{"compound": "GaAlWO6", "space_group": "No. 113", "system": "+0.5% biaxial strain in the (001) plane", "method": "DFT (PBE)", "strain perpendicular to the (001) plane [%]": -0.295}
{"compound": "Y2Mn2O7", "space_group": "No. 227", "system": "-2.25% uniaxial strain along [001]", "method": "PET-OMat-S+D3(BJ) (machine-learned potential)", "volume [Å3/atom]": 11, "observed": "unstrained Y2Mn2O7 (Fd-3m): volume = 11.03 Å³/atom (diffraction)"}
{"compound": "Ni4SiGe3", "space_group": "Pm", "system": "+0.8% biaxial strain in the (010) plane", "method": "optB88-vdW", "calculated electronic band gap [eV]": 0.0}
{"compound": "Cd4S3Se", "space_group": "No. 25", "system": "-0.8% biaxial strain in the (001) plane", "method": "MACE-MPA-0 (machine-learned potential)", "volume [Å3/atom]": 27}
{"compound": "TaNbS5", "space_group": "Cm", "method": "HSE06@PBE", "calculated electronic band gap [eV]": 1.2}
{"compound": "Zr2Fe3Ge", "space_group": "No. 194", "system": "-3.6% biaxial strain in the (0001) plane, other dimensions held", "method": "DFT-LDA", "density of electronic states g(E) within roughly 0.4 eV on either side of the Fermi level [states/eV per atom]": 0.824, "spin polarization P close to the Fermi level [%]": -13.08, "maximum site-projected spin moment [μ_B]": 1.203, "E(ε) − E(0) [meV atom⁻¹]": 59.67, "average in-plane stress (tensile positive) [GPa]": -20.91}
{"compound": "CsMgI3", "space_group": "No. 194", "system": "on the lattice of CsMnI3", "method": "DFT (PBEsol)", "orientationally averaged effective hole mass (harmonic average) [m0]": 0.720}
{"compound": "TaNbV2O10", "space_group": "No. 6", "system": "+3.38% shear strain between [010] and [100]", "method": "PW91", "remark": "doubtful", "electron effective mass [m0]": 1.48}
{"compound": "WMoS3Se", "space_group": "No. 156", "system": "+0.8% biaxial strain in the (0001) plane", "method": "GW (G0W0@LDA)", "remark": "doubtful", "calculated electronic band gap [eV]": 1.0}
{"compound": "Pb3S2Se", "space_group": "No. 65", "method": "DFT (PBE)", "lattice parameter a [angstrom]": 6.081, "lattice parameter b [angstrom]": 18.25, "unit-cell parameter c [angstrom]": 6.081}
{"compound": "MgInCH", "space_group": "No. 123", "method": "DFT (PBEsol)", "bulk modulus K [GPa]": 100}
{"compound": "MgAu2PbSn2", "space_group": "No. 160", "method": "RPBE", "density of electronic states g(E) within roughly 0.2 eV on either side of the Fermi level [states/eV per atom]": 0.418}
{"compound": "Pb2NbRuO6", "space_group": "No. 123", "system": "-2.25% biaxial strain in the (001) plane, other dimensions held", "method": "DFT (PBE)", "magnetization M [μB/atom]": 0.1}
{"compound": "simple cubic Sb", "method": "revPBE", "volume [Å3/atom]": 31, "observed": "volume = 31.55 Å³/atom (diffraction)"}
{"compound": "Sn3CGe2", "space_group": "Cm", "method": "SCAN", "density of electronic states g(E) within roughly 0.4 eV on either side of the Fermi level [states/eV per atom]": 0.152}
{"compound": "InY4AlN6", "space_group": "No. 156", "method": "PET-OMat-S (machine-learned potential)", "bulk modulus K [GPa]": 119}